Within PBEsol, the ordered Al0.5Ga0.5P (001) surface [Pmmn] (film 14.4 angstroms in thickness) is found to have an average DOS within approximately ±0.2 eV of the Fermi level of 0.376 states/eV per atom.
Within HSE06, an atomically thin sheet of S2W is found to have a valence band maximum below the vacuum level of 6.1 eV.
Within PBE, the B2CoNi (010) surface [Amm2] (film 7.2 angstroms in thickness) is found to have an average DOS within approximately ±0.2 eV of the Fermi level of 0.590 states/eV per atom.
the Al2Mg (010) surface [Cmmm] (film 18.9 angstroms in thickness) was studied in PBE, where its calculated E_gap equals 0.0 eV.
In the lab, Ge (Fd-3m) shows a bulk modulus of 74.9 GPa (diamond structure, 295 K). Ge-I was studied in r²SCAN, where its K0 equals 71 GPa.
Within PBE+D3(BJ), the ordered Sb2Se0.5Te2.5 (010) surface [Cm] (film 6.3 angstroms in thickness) is found to have an electron work function of 4.2 eV.
Hafnium incorporated on the vanadium sublattice (Hf_V) in a sheet of S2V (1 of 12 replaced) was studied in PBEsol, where its a-axis length equals 3.168 angstrom, its thickness between the outermost atoms equals 2.950 angstrom, its average distance from the dopant site to its 6 nearest neighbors equals 2.464 angstrom and its ΔA_atom/A_atom equals 2.832 %.
Within MACE-MPA-0 (machine-learned potential), a neutral vacant strontium site (VSr) in O3RuSr [Cmcm] (30-atom cell, μi = μi(pure element)) is found to have an energy of formation of 4.9 eV.
Experiment gives bulk MoSe2 (P63/mmc) a smallest direct gap of 1.57 eV (300 K, A exciton transition energy, exciton binding not added). Within r2SCAN+rVV10, an atomically thin sheet of 3R-MoSe2 (2 layers thick) is found to have a calculated smallest valence-to-conduction band gap at the same k-point of 1.512 eV.
Sodium incorporated on the lead sublattice (NaPb) in F2Pb [Fm-3m] (1 of 8 replaced) was studied in MACE-MPA-0 (machine-learned potential), where its substitutional energy equals 0.1 eV.
Neutral antisite germanium on the tin sublattice (GeSn) (site 3 of 3) in Ge4Si5Sn3 [P3m1] (supercell size: 36 atoms) was studied in PBE0, where its calculated maximum gap around the Fermi energy equals 0.416 eV and its calculated energy separation between the highest filled and lowest empty states equals 0.416 eV.
Within LDA, the Ca2GaSn (010) surface [Amm2] (film 6.8 angstroms in thickness) (remark: doubtful: it includes the strain energy of another functional's geometry) is found to have a γ_surf of 1.0 J/m².
CdMgO6Sn2 [R3] was studied in PBEsol, where its ε(0) equals 12.
A neutral Pb interstitial in CrPb2O5 [C2/m] (32-atom cell) was studied in PBE, where its maximum host-atom displacement equals 0.656 angstrom.
Sc2GaAlO6 [R3] was studied in PBEsol, where its mass density equals 4.600 g/cm3, its mean nearest-neighbor separation equals 1.938 angstrom, its a-axis length equals 5.123 angstrom, its lattice constant c equals 13.47 angstrom, its average distance from Ga to its 6 nearest neighbors equals 2.014 angstrom and its average distance from Sc to its 6 nearest neighbors equals 2.118 angstrom.
the S-Al2CuMg (001) surface (film 10.6 angstroms in thickness) was studied in PBEsol, where its average DOS within approximately ±0.2 eV of the Fermi level equals 0.463 states/eV per atom.
Within revPBE, an atomically thin sheet of GaTe is found to have a conduction band minimum below the vacuum level of 3.5 eV.
A sheet of Sb2SeTe2 [Pm] (2 layers) was studied in HSE06@PBE (remark: doubtful), where its conduction band minimum below the vacuum level equals 4.4 eV.
Experiment gives GeO2 (P42/mnm) a volume of 9.23 Å³/atom (diffraction). GeO2 [P63/mmc] was studied in PBEsol (remark: doubtful), where its volume equals 21 Å3/atom.
Within PBEsol, a neutral vacant platinum site (VPt) (site 1 of 3) in PdPt3Si4 [Pm] (supercell size: 32 atoms) is found to have an average nearest-neighbor outward relaxation at the defect site of -0.104 angstrom and a maximum host-atom displacement of 0.228 angstrom.
the PbSnTe2 (11-20) surface [R-3m] (film 4.5 angstroms in thickness) was studied in PET-OMat-S (machine-learned potential), where its γ_surf equals 0.1 J/m².
Within optB88-vdW, tin incorporated on the antimony sublattice (SnSb) in famatinite Cu3S4Sb (1 of 4 replaced) is found to have an average DOS within approximately ±0.4 eV of the Fermi level of 0.346 states/eV per atom.
When MgO (Fm-3m) is measured, the band gap is 7.8 eV (direct). MgO [F-43m] was studied in HSE03, where its calculated E_gap equals 4.9 eV.
Within r²SCAN, neutral antisite selenium on the palladium sublattice (SePd) in PdSe [P-3m1] (supercell size: 36 atoms) is found to have an average nearest-neighbor outward relaxation at the defect site of 0.061 angstrom and a maximum host-atom displacement of 0.094 angstrom.